DFT results

| Crystal | Space group | Case | Functional | Remark | Calculated bandgap energy [eV] | lab value |
|---|---|---|---|---|---|---|
| TlSbSn2O6 | Amm2 | (010) surface, 5.8 Å film | DFT (PBEsol) | - | 2.7 | - |
| TiSnS₄ | - | ultrathin sheet | DFT-LDA | - | 0.0 | - |
| InGaS2 | R3m | sheet, 4 layers | PBE+D3 | - | 0.8 | - |
| orthorhombic AlNbO₄ (aluminum orthoniobate) | No. 60 | - | HSE06 hybrid DFT | - | 4.2 | - |
| monoclinic MoSeS (molybdenum sulfoselenide) | No. 12 | ultrathin sheet, layer count 2 | HSE06@PBE | - | 1.8 | MoSeS (P3m1): optical gap = 1.78 eV (film, 1 layer, 0 K, photoluminescence of the neutral exciton) |
| tetragonal SnGeS₄ | No. 88 | ultrathin sheet, layer count 2 | rev-vdW-DF2 | - | 1.0 | - |
| tetragonal GeS₂ (germanium disulphide) | No. 137 | - | GLLB-SC | - | 2.2 | GeS2 (phase not stated): band gap = 3.4 eV |
| BSb | - | (110) film, about 8 Å thick, with N for the outermost Sb | HSE06 hybrid DFT | doubtful: the step to a band edge, which was taken from another method's bands, may not hold here | 0.0 | - |
| Hf3Se4STe | - | sheet | PBE0@PBE | - | 1.9 | - |
| tetragonal Sr₂SeS(110) surface | No. 123 | film 9.3 angstroms in thickness | r2SCAN meta-GGA | - | 2.9 | - |
| monoclinic InS (indium(II) sulfide) | No. 12 | - | PBE+D3(BJ) | - | 0.8 | InS (orthorhombic, Pnnm): band gap = 1.9 eV |
| hcp elemental potassium(0001) surface | No. 194 | film 15.6 angstroms in thickness | DFT (PBE) | - | 0.0 | bulk K (bcc, Im-3m): band gap = 0 eV (a metal, no gap) |
| triclinic Sc₂InGa₃Al₆P₁₂ | No. 1 | - | r2SCAN meta-GGA | - | 1.9 | - |
| tetragonal AgCoAl | No. 107 | - | DFT (PBE) | - | 0.0 | - |
| monoclinic Sn₃Si₂GeC₆ | No. 8 | - | GW (G₀W₀@PBE) | - | 1.5 | - |
| L12 NbRu₃(111) surface | - | film 6.7 angstroms in thickness | DFT (PBE) | - | 0.0 | bulk NbRu3 (phase not stated): band gap = 0 eV (a metal, no gap) |
| tetragonal Na₂TaNbO₆ | No. 83 | - | optB86b-vdW | - | 1.9 | - |
| NbSn3S8 | P-3m1 | sheet, 2 layers | r²SCAN+rVV10 | - | 0.0 | - |
| rhombohedral Si₂CGe(112̄0) surface | No. 160 | film 5.3 angstroms in thickness | PBE+D3 | - | 0.0 | - |
| thallium indium sulfide-III(112̄0) surface | - | film 5.7 angstroms in thickness | DFT-LDA | - | 0.9 | bulk TlInS2 (C2/c): band gap = 2.2 eV (indirect) |
| rhombohedral In₂TeSe | No. 160 | ultrathin sheet, layer count 2 | r²SCAN+rVV10 | - | 1.2 | - |
| monoclinic Li₄B₂O₅ | No. 15 | - | PBE0@PBE | - | 7.4 | - |
| rhombohedral GaAlO₃(112̄0) surface | No. 148 | film 7.3 angstroms in thickness | DFT (PBEsol) | - | 2.4 | GaAlO3 (alloy, R-3c): band gap = 6.45 eV (film, XPS energy-loss onset) |
| W (wolfram) | - | slab model of the (110) surface, about 11 Å thick, with tantalum in place of the outermost tungsten | DFT-LDA | - | 0.0 | - |
| rhombohedral Cs₂LiInCl₆ | No. 166 | - | vdW-DF | - | 2.8 | - |
| trigonal RuCoNiGe₆(112̄0) surface | No. 156 | film 6.1 angstroms in thickness | DFT (PBE) | - | 0.0 | - |
| trigonal In₂GaAlN₄(112̄0) surface | No. 156 | film 8.4 angstroms in thickness | DFT (PBE) | - | 0.8 | - |
| orthorhombic TaW₃ | No. 65 | - | rev-vdW-DF2 | - | 0.0 | - |
| Ga2TeSe | R3m | sheet, 4 layers | PBEsol+D3 | - | 0.3 | GaTe0.5Se0.5 (alloy, monoclinic, C2/m): band gap = 1.8 eV (nanostructure, photoluminescence) |
| rh-diindium trioxide(0001) surface | - | film 4.8 angstroms in thickness | DFT (PBEsol) | - | 1.2 | bulk In2O3 (corundum type, R-3c): band gap = 3.0 eV (approximate) |
| tetragonal GeSi₂ | No. 119 | - | HSE06@PBE | - | 1.1 | - |
| Ni (nickel) | - | slab model of the (0001) surface, about 10 Å thick, with copper in place of the outermost nickel | r2SCAN meta-GGA | - | 0.0 | - |